First-principles data

crystal & space group & theory & mean atomic volume [Å³/atom] & experiment \\
\hline
Cu & - & SevenNet-0 (machine-learned potential) & 11.8 & volume 11.50 Å³/atom (diffraction) \\
YPtAu2 & P4/mmm & optB86b-vdW & 18.9 & - \\